Computed values

triclinic TiSOCl<sub>6</sub> in #2 / r2SCAN+D3(BJ) / unit-cell edge length a: 6.151 Å / lattice constant b: 7.636 Å / c: 10.72 Å / ρ<sub>calc</sub>: 2.341 g/cm³ / average nearest-neighbour interatomic distance: 2.035 Å / shortest center-to-vertex distance in the S coordination polyhedron: 1.459 Å; vs observed: a = 6.179, b = 7.675, c = 10.714 Å (140 K, X-ray diffraction, on the paper's own axes)